Computed values

At the PET-MAD-S 1.6 (machine-learned potential) level, Si₅GeN₈ (Pm) (-1.5% biaxial strain in the (001) plane) shows a cell volume per atom of 10.5 Å3/atom.
At the r²SCAN+rVV10 level, AlB₅P₆ (Amm2) (at 1 GPa) shows a cell volume per atom of 16.8 Å3/atom.
According to rigid-ion Morse (force field), zirconium titanate (Cmmm) has a cell volume per atom of 11.6 Å3/atom.
According to DFT (LDA), In₄PAs₃ (Pmm2) has a cell volume per atom of 26.6 Å3/atom.
According to DFT-r2SCAN, NbHfN₂ (Imma) has a cell volume per atom of 11.1 Å3/atom.
At the DFT (LDA) level, SnCdAu₃ (P3m1) shows a cell volume per atom of 19.9 Å3/atom.
At the MACE-MPA-0 (machine-learned potential) level, GeSb₂Se₄ (I4̄m2) shows a cell volume per atom of 26.5 Å3/atom.
In experiments on AuTi (Pm-3m) at ambient pressure, the volume is 17.23 Å³/atom (diffraction). According to EAM (force field), AuTi (Pmma) (at 9 GPa) has a cell volume per atom of 16.8 Å3/atom.
At the DFT-PBEsol level, Cr₃Ge (Pm3̄m) shows a cell volume per atom of 11.9 Å3/atom.
According to DFT (LDA), WRuCN (P6₃mc) has a cell volume per atom of 10.1 Å3/atom.
At the DFT-PBEsol level, LuYSi₂O₇ (C2) (-1.6% uniaxial strain along [001]) shows a cell volume per atom of 12.7 Å3/atom.
At the PET-OMAD-S+D3(BJ) (machine-learned potential) level, MoHfO₅ (Pm) (-3% uniaxial strain along [100]) shows a cell volume per atom of 13.0 Å3/atom.
At the DFT-PBEsol level, NbTaLi₂O₆ (R3̄) (-3% uniaxial strain along [11-20]) shows a cell volume per atom of 10.4 Å3/atom.
Measurements on SiS2 (Ibam) find a volume of 24.96 Å³/atom (diffraction). At the PBE+D3(BJ) level, orthorhombic silicon disulfide shows a cell volume per atom of 23.7 Å3/atom.
Experimentally, unstrained FeTiO3 (R-3) has a volume of 10.53 Å³/atom (diffraction). According to DFT-PBE, lithium niobate-type FeTiO₃ (-1% biaxial strain in the (0001) plane) has a cell volume per atom of 10.3 Å3/atom.
As measured, InP (F-43m) has a volume of 25.03 Å³/atom (diffraction). At the DFT-PBE level, indium phosphide shows a cell volume per atom of 26.3 Å3/atom.
At the DFT (LDA) level, Ba2TiSnO6 (P4/mmm) (at 10 GPa) shows a cell volume per atom of 12.4 Å3/atom.
At the DFT-PBEsol level, Al₃Cu (C2/m) (+2.4% uniaxial strain along [100]) shows a cell volume per atom of 14.8 Å3/atom.
At the rev-vdW-DF2 level, tungsten triselenide (P4/ncc) shows a cell volume per atom of 29.5 Å3/atom.
At the DFT-r2SCAN level, Mo₂VLu (P2/m) shows a cell volume per atom of 17.0 Å3/atom.
At the DFT-PBEsol level, Al₂PAs (R3m) (-2.4% biaxial strain in the (11-20) plane) shows a cell volume per atom of 21.0 Å3/atom.
At the DFT-PBEsol level, Al₇In (P4/mmm) shows a cell volume per atom of 17.4 Å3/atom.
Experiment gives K3Sb (P63/mmc) a volume of 42.02 Å³/atom (diffraction). At the DFT-r2SCAN level, hexagonal potassium antimonide shows a cell volume per atom of 43.0 Å3/atom.
At the PET-OMat-S (machine-learned potential) level, AlInN₂ (R3m) (at 1.5 GPa) shows a cell volume per atom of 13.1 Å3/atom.
When CO2 (Pa-3) is measured, the volume is 14.82 Å³/atom (150 K, diffraction). According to DFT (LDA), CO2 (P6222) has a cell volume per atom of 8.0 Å3/atom.
At the MACE-MPA-0 (machine-learned potential) level, CuPtCo (P3m1) (-1.6% biaxial strain in the (0001) plane) shows a cell volume per atom of 13.0 Å3/atom.
At the CHGNet 0.3.0 (machine-learned potential) level, NbHfCN (R3m) (-3% uniaxial strain along [1-100]) shows a cell volume per atom of 11.6 Å3/atom.
According to DFT-PBE, Cu₂LiNaO₄ (P1̄) (+1% biaxial strain in the (010) plane) has a cell volume per atom of 11.2 Å3/atom.
According to DFT-PBEsol, Ru4Cu3Al3 (C2/m) (+1.5% biaxial strain in the (001) plane) has a cell volume per atom of 13.0 Å3/atom.
According to SevenNet-l3i5+D3(BJ) (machine-learned potential), Ag₇LiO₄ (C2/m) (-1.5% biaxial strain in the (100) plane) (remark: doubtful: it relaxed to a cell whose proportions differ from the given one's by over 8%) has a cell volume per atom of 17.2 Å3/atom.
According to PET-OMat-S (machine-learned potential), WTi3C4 (R-3m) has a cell volume per atom of 10.2 Å3/atom.
Measurements on AgI (F-43m) find a volume of 34.31 Å³/atom (diffraction). At the DFT-PBEsol level, silver iodide (F4̄3m) (started as I-4m2) shows a cell volume per atom of 33.5 Å3/atom.